Computed values

Compound, Symmetry, System, Theory, Remark, Bulk modulus K [GPa], observed
ZnWO4, "P2/c, No. 13", -, PBE+U, -, 135, "bulk modulus 145 GPa (wolframite, powder, high-pressure x-ray diffraction)"
Ti2GaN, "P63/mmc, No. 194", -, vdW-DF2, -, 134, bulk modulus 189 GPa (anvil cell compression)
cubic RbCaF3, -, -, MS2, -, 52, "bulk modulus 50.33 GPa (perovskite, 298 K, adiabatic, ultrasonic pulse)"
body-centered cubic Ba, -, -, PBE+D3, -, 9, "bulk modulus 10.3 GPa (bcc, 298 K, annealed)"
calcite-type MgCO3, -, -, GGA-PBEsol, -, 111, "bulk modulus 107 GPa (calcite structure, powder, 300 K, high-pressure energy-dispersive XRD)"
Na2Mg(CO3)2, "R-3, No. 148", on the r2SCAN structure, RPA, Reuss's bound; only a stand-in for this quantity, 74, "bulk modulus 68.6 GPa (single crystal, synchrotron single-crystal XRD in a diamond-anvil cell)"
perovskite SrGeO3, -, -, PBE+D3, -, 170, bulk modulus 194 GPa (powder X-ray diffraction in a diamond anvil cell)
CdSb, "Pbca, No. 61", -, r2SCAN meta-GGA, -, 46, -